Calculated properties

## Hf2MoWO10 in Cm, #8, point defect Nb_Hf (site 2 of 2), 1 in 4
PW91 results
average DOS within approximately ±0.4 eV of the Fermi level: 0.056 states/eV per atom

## Ru3Ni in P-6m2, #187, point defect Fe_Ni, under +1% of biaxial strain in the (0001) plane, 1 in 9
GGA-PBE results
average DOS within approximately ±0.4 eV of the Fermi level: 1.059 states/eV per atom
spin polarization near the Fermi level: -4.32 %
net spin magnetization integrated over the cell: 3.439 μB
maximum spin magnetic moment on a single atom: 2.615 μB

## Nb2CO in R-3m
GGA-PBEsol results
average DOS within approximately ±0.4 eV of the Fermi level: 0.348 states/eV per atom

## YB2C2 in P4/mbm, #127, neutral point defect V_B, 40-atom cell
GGA-PBEsol results
average DOS within approximately ±0.4 eV of the Fermi level: 0.154 states/eV per atom

## HfZrWMo3 in R3m, Re substituting for Mo, 1 in 12
GGA-PBEsol results
average DOS within approximately ±0.4 eV of the Fermi level: 0.546 states/eV per atom

## HfZrCN in P4/mmm, #123
GGA-PBEsol results
average DOS within approximately ±0.4 eV of the Fermi level: 0.225 states/eV per atom

## Mo3GeSi5 in Fmm2, neutral Mo vacancy (next to 1 Ge and 9 Si), 27-atom cell
AM05 results
remark: doubtful: the average over energy may be far from the value at the Fermi level itself, and can even change the other way
average DOS within approximately ±0.4 eV of the Fermi level: 0.159 states/eV per atom

## filled skutterudite NaFe4Sb12
GGA-PBEsol results
average DOS within approximately ±0.4 eV of the Fermi level: 0.711 states/eV per atom
spin polarization near the Fermi level: -56.80 %
maximum spin magnetic moment on a single atom: 0.743 μB
experiment: ordered moment 0.25 μB (for Fe)

## CoNiTe2 in P-3m1, Sb substituting for Te, 16.7% Sb
DFT-LDA results
average DOS within approximately ±0.4 eV of the Fermi level: 0.821 states/eV per atom

## MoP in P6_3/mmc, #194, point defect C_P, 6.25% C
GGA-PBEsol results
average DOS within approximately ±0.4 eV of the Fermi level: 0.424 states/eV per atom

## BaAg5 in P6/mmm, #191, neutral point defect V_Ag (6-fold site), 36-atom cell
GGA-PBEsol results
average DOS within approximately ±0.4 eV of the Fermi level: 0.425 states/eV per atom

## TiCo in Pm-3m
GGA-PBEsol results
average DOS within approximately ±0.4 eV of the Fermi level: 1.060 states/eV per atom
spin polarization near the Fermi level: 15.09 %
maximum spin magnetic moment on a single atom: 0.709 μB

## ScNi3 in Pm-3m
WC results
average DOS within approximately ±0.4 eV of the Fermi level: 0.951 states/eV per atom
spin polarization near the Fermi level: -26.06 %
maximum spin magnetic moment on a single atom: 0.224 μB

## BaNi2P4 in I4/mmm, Ca substituting for Ba, 1 in 4
GGA-PBEsol results
average DOS within approximately ±0.4 eV of the Fermi level: 0.355 states/eV per atom

## ordered MgAl0.25In0.75 in R-3m, #166
GGA-PBEsol results
average DOS within approximately ±0.4 eV of the Fermi level: 0.396 states/eV per atom
maximum zone-centre phonon frequency ω_max of the modelled cell: 259.0 cm^-1
ΔH_mix relative to MgAl (R-3m) and MgIn (R-3m): 17.08 meV per atom

## Fe3CoNi8 in Cmmm, #65
DFT-LDA results
average DOS within approximately ±0.4 eV of the Fermi level: 0.816 states/eV per atom
spin polarization near the Fermi level: -58.58 %
maximum spin magnetic moment on a single atom: 2.998 μB

## Mo2CuAl5 in P4/mmm, #123, neutral point defect Cu_Mo (next to 12 Al), 32-atom cell
GGA-PBEsol results
average DOS within approximately ±0.4 eV of the Fermi level: 0.231 states/eV per atom

## CoNiSi4 in P4/mmm, #123
RPBE results
average DOS within approximately ±0.4 eV of the Fermi level: 0.197 states/eV per atom

## TaWS4 in P-6m2, #187, point defect As_S (next to 3 Ta), 1 in 16
optB86b-vdW results
average DOS within approximately ±0.4 eV of the Fermi level: 0.368 states/eV per atom

## PtCo3 in Cmmm, #65
DFT-LDA results
average DOS within approximately ±0.4 eV of the Fermi level: 1.237 states/eV per atom
spin polarization near the Fermi level: -51.93 %
maximum spin magnetic moment on a single atom: 1.747 μB

## TaTi3Si3Ge in Pmm2, #25, neutral point defect Ta_Ge, 32-atom cell
r²SCAN+SOC results
average DOS within approximately ±0.4 eV of the Fermi level: 0.595 states/eV per atom

## ordered Hf0.5Zr0.5C in R-3m, #166, point defect Cl_C, 1 in 14
revPBE results
average DOS within approximately ±0.4 eV of the Fermi level: 0.184 states/eV per atom

## SrCo2As2 in I4/mmm
GGA-PBE results
average DOS within approximately ±0.4 eV of the Fermi level: 0.692 states/eV per atom
spin polarization near the Fermi level: 19.52 %
maximum spin magnetic moment on a single atom: 0.508 μB

## In2AlNSb2 in P3m1, #156
GGA-PBEsol results
average DOS within approximately ±0.4 eV of the Fermi level: 0.228 states/eV per atom